VMoS4, nanosheet, lattice parameters set to NbMoS4 values; optB86b-vdW; work function 6.2 eV
ScVGe4 (F222, No. 22), biaxial ε_∥ = +1%, (010) plane; PET-OMat-S (machine-learned potential); total energy per atom referenced to zero strain 2.403 meV atom⁻¹; average of the two in-plane principal stresses (tension taken as positive) 2.290 GPa
L12 FePt3; WC (remark: not the ground state); magnetic moment 1.0 Bohr magnetons per atom; vs observed: FePt3 (disordered fcc, Fm-3m): saturation moment per atom = 1 μB (disordered by cold working, low temperature)
HfSi5N8 (Pm); PET-MAD-S 1.6 (machine-learned potential); heat of formation -1.3 eV atom⁻¹
sphalerite zinc monoselenide, biaxial ε_∥ = -1%, (001) plane; DFT (PBEsol) (remark: without LO-TO splitting); highest Γ-point phonon frequency 213 cm⁻¹; vs observed: unstrained ZnSe (zinc blende, F-43m): highest zone-centre phonon = 205 cm⁻¹ (powder, 300 K, Raman scattering)
Mo3Sb2 (R-3m, No. 166); PET-OMAD-S (machine-learned potential); average volume per atom 19 Å³/atom
SnSi3O8 (Immm, No. 71); DFT (PBE); electron effective mass m* 0.33 m_0
sigma-Ta2Al (P42/mnm), +1% uniaxial strain along [110], other dimensions held; EAM (force field); total energy per atom referenced to zero strain 1.235 meV atom⁻¹; longitudinal stress in uniaxial tension (+) or compression (−) 2.152 GPa
ZnNi3O4 (R-3m); DFT (PBEsol); magnetic moment 0.0 Bohr magnetons per atom
silver(I) tellurite (C2/m, No. 12), -3% uniaxial strain parallel to [100]; DFT (PBEsol); unit-cell parameter a 11.21 Å; b lattice parameter 6.248 Å; lattice parameter c 7.301 Å; ρ 5.956 g/cc; nearest-neighbor distance averaged over all atoms 2.008 Å; minimum first-shell distance around Ag 2.046 Å
IrNi7Si8 (Cm, No. 8); PET-OMat-S (machine-learned potential); bulk modulus K 170 GPa
InAlN2 (P4/mmm, No. 123); r2SCAN meta-GGA; computed minimum direct band gap 3.023 eV; vs observed: Al0.5In0.5N (alloy, wurtzite, P63mc): optical gap = 2.56 eV (film, sputtered on sapphire, degenerate n-type 10^20-10^21 cm-3, Burstein-Moss shifted)
TaSSe (P-6m2, No. 187); PBE+D3(BJ) (remark: without LO-TO splitting); highest Γ-point phonon frequency 387 cm⁻¹
Cd4S2SeTe (I-4m2); DFT (PBE); heat of formation -0.4 eV atom⁻¹
ZnAl (Cm, No. 8), biaxial ε_∥ = -1%, (001) plane; DFT (PBE); density of states within about 0.2 eV of the Fermi energy 0.325 states/eV per atom; total energy per atom referenced to zero strain 1.473 meV atom⁻¹; average of the two in-plane principal stresses (tension taken as positive) -1.175 GPa
Co2InSb (Fm-3m, No. 225), P = 4 GPa; DFT (PBEsol); computed electronic band gap 0.0 eV
Cd3HgS3Se (Pm), +3% uniaxial strain along [001]; DFT (PBEsol); unit-cell parameter a 6.765 Å; b lattice parameter 4.124 Å; lattice parameter c 7.458 Å; ρ 5.690 g/cc; nearest-neighbor distance averaged over all atoms 2.551 Å; minimum first-shell distance around Hg 2.543 Å
rocksalt zinc telluride (Fm-3m, No. 225); PET-OMat-S (machine-learned potential); isotropic shear modulus μ (Hill approximation) 27.20 GPa; E_Hill 70.33 GPa; c11 103.8 GPa; c12 32.96 GPa; c44 22.78 GPa; Hill-averaged Poisson ratio 0.293; vs observed: ZnTe (F-43m): shear modulus = 23.4 GPa, Young's modulus = 61.3 GPa (bulk sample, nanoindentation), Poisson's ratio = 0.3
MgZnO2 (P3m1, No. 156); DFT (PBEsol); total energy with respect to the Fmm2 structure -15.29 meV atom⁻¹
MgGe2SnTe5 (P3m1, No. 156); rev-vdW-DF2; heat of formation -0.2 eV atom⁻¹
Ag2InSn (Cmmm, No. 65); DFT (PBE) (remark: without LO-TO splitting); highest Γ-point phonon frequency 148 cm⁻¹
BiIn3O6 (R3, No. 146), biaxial ε_∥ = -1.2%, (11-20) plane; DFT (PBE); computed electronic band gap 1.7 eV
In2AlP2As (P3m1, No. 156); WC; computed minimum direct band gap 0.565 eV
NbW2MoS8 (P3m1, No. 156), biaxial ε_∥ = +0.8%, (0001) plane; PBE+D3(BJ); total energy per atom referenced to zero strain 1.815 meV atom⁻¹; average of the two in-plane principal stresses (tension taken as positive) 2.206 GPa
Pb2SSe (C2/m, No. 12), (001)-plane biaxial strain: +3%, cell clamped out of plane; PET-MAD-S 1.6 (machine-learned potential); total energy per atom referenced to zero strain 18.41 meV atom⁻¹; average of the two in-plane principal stresses (tension taken as positive) 3.238 GPa
SnBi2S6 (R3, No. 146), biaxial ε_∥ = +2%, (0001) plane; PBE+D3(BJ); unit-cell parameter a 6.562 Å; lattice parameter c 18.79 Å; ρ 5.183 g/cc; nearest-neighbor distance averaged over all atoms 2.625 Å; minimum first-shell distance around S 2.548 Å; maximum first-shell S–neighbour separation r_max 2.825 Å
rhombohedral BiFeO3 (R3c), -3% biaxial strain in the (10-10) plane; PET-OMat-S (machine-learned potential) (remark: not the ground state); average volume per atom 12 Å³/atom; vs observed: unstrained BiFeO3 (R3c): volume = 12.40 Å³/atom (10 K, diffraction)
Ba3Sn2 (P4_32_12, No. 96), -1% uniaxial strain parallel to [001]; PBE0@PBE; computed minimum direct band gap 1.615 eV
Li2TaSbO6 (R3), at 9 GPa; DFT (PBE); ΔV/V_0 -5.737 %
GdYN2 (P-6m2, No. 187), P = 5 GPa; r2SCAN meta-GGA; magnetic moment 1.8 Bohr magnetons per atom
PtPdIr2Si4 (Pm, No. 6); MACE-MPA-0 (machine-learned potential) (remark: without LO-TO splitting); highest Γ-point phonon frequency 391 cm⁻¹
beta-trigermanium tetranitride, biaxial ε_∥ = +1.5%, (0001) plane; PET-MAD-S 1.6 (machine-learned potential); total energy per atom referenced to zero strain 6.991 meV atom⁻¹; average of the two in-plane principal stresses (tension taken as positive) 5.960 GPa